| formula | symmetry | system | functional | remark | result | observed |
|---|---|---|---|---|---|---|
| CuAlTe2 | P-42m | - | r2SCAN+D4 | - | average volume per atom 25.9 Å3/atom | - |
| 2H-MoS2 | P63/mmc | - | r2SCAN+D4 | - | ΔE_f -1.00 eV/atom | formation enthalpy -276.1 kJ/mol (molybdenite, C7, 298.15 K) |
| V | Im-3m | - | r²SCAN | - | magnetization M 0.00 μB per atom | - |
| Rh2Pb3 | P-3m1 | (10-10)-oriented surface | r2SCAN+rVV10 | - | E_surf 0.72 J m⁻² | - |
| HfN-gated stack (high-k: 2.1 nm HfO2, IL: 0.5 nm SiO2) with 2 N in the O plane | - | - | Our DFT code (LDA) | - | threshold voltage -0.0497 V; log₁₀ of the leakage current density through the gate stack -2.52 A/cm²; channel carrier density n_s 13.6 10¹²/cm²; effective work function 4.15 eV; work of separation (WoS) 6.46 J m⁻² | - |
| Rh3Pt/Ru(0001), 250 °C, 1000 Pa | - | - | VASP (RPBE) | - | E_exch with layer 2 (minimum) 0.36 eV; forward barrier of the O + H step 1.24 eV; OH + H reaction barrier 0.83 eV; decimal logarithm of the time required for cleaning, in s -0.05 | - |
| MnGeTe2 | P4/mmm | - | r2SCAN+rVV10 | - | maximum local magnetic moment 4.40 μB; net magnetization 0.00 T; energy gain of the FM state over the most stable alternative spin configuration -76 meV per magnetic atom | - |
| crystal of CuScO2 with calcium doping of 10^18 per cm³, thermally annealed at 400 °C following 1100 °C growth at anion share 0 and copper share 1 under hydrogen at 10^−1 bar | - | - | VASP (PBEsol with hybrid band edges) | hydrogen from H2 or its compound with the anion, whichever gives it the lower chemical potential | base-10 logarithm of the hole concentration per cm³ 17.75; solute supersaturation Δμ -0.645 eV | - |
| Ca2MgGa2 | P4/mbm | - | r²SCAN | - | density 3.20 g/cm³; formation energy ΔE_cp relative to the most competing phases 52 meV atom⁻¹; atomisation energy per atom 2.71 eV/atom; density of states at the Fermi level 0.62 per eV per atom | - |
| La2SF4 | R-3m | (01-12) surface | r²SCAN | perhaps lowered by a distortion | E_surf 0.77 J m⁻² | - |
| U2Co6Al19 | C2/m | - | r²SCAN | - | density 5.44 g/cm³; formation energy ΔE_cp relative to the most competing phases -8 meV atom⁻¹; atomisation energy per atom 4.38 eV/atom; density of states at the Fermi level 0.35 per eV per atom | - |
| LiBe4AlN4 | C2/m | - | HSE06 | - | theoretical E_g 5.54 eV | - |
| BaLa2C6 | Fmmm | (100)-oriented surface | r2SCAN+rVV10 | - | E_surf 0.64 J m⁻² | - |
| Si: the Si(001) surface with 1 C, 1 O and 2 H added, structure 3dff55 | - | - | Our DFT code (PBEsol) | - | net change in energy since the start 0.84 eV | - |
| sillimanite (Al2SiO5) | Pnma | - | r²SCAN | - | theoretical E_g 5.96 eV | band gap 9.1 eV (single crystal, XPS valence edge plus core-level electron energy loss onset) |
| SnGeO3 | R-3 | - | HSE06 | - | theoretical E_g 3.03 eV | - |
| CaHf2Pd2 | I4/mmm | (001) surface | r²SCAN | - | WF 1.92 eV | - |
| Sr2IrAu | Fm-3m | (100) surface | PBE | - | WF 2.28 eV | - |
| Lu3InSe6 | C2/m | - | r2SCAN+rVV10 | - | average volume per atom 26.3 Å3/atom | - |
| cubic perovskite BaSnO3 | - | (210)-oriented surface | r2SCAN+rVV10 | - | E_surf 1.65 J m⁻² | - |
| CuAl2-type Zr2Ni | - | (211)-oriented surface, spin polarization neglected | r²SCAN | - | WF 3.91 eV | - |
| GaSb, doped with 10^18.3 cm⁻³ Be, grown at 400 °C with anion share 0.6 and 10^−1 bar of hydrogen, annealed at 400 °C | - | - | HSE (33% exact exchange) defect energies in mass action | - | base-10 logarithm of the hole concentration per cm³ 18.30; solute supersaturation Δμ -0.318 eV | - |
| Sr3H2(BH4)2F2 | C2/m | - | r2SCANh | - | theoretical minimum vertical gap between the valence and conduction bands 4.26 eV; density 2.96 g/cm³ | - |
| Ba2PtHg | Fm-3m | (110)-oriented surface | r²SCAN | - | WF 2.36 eV | - |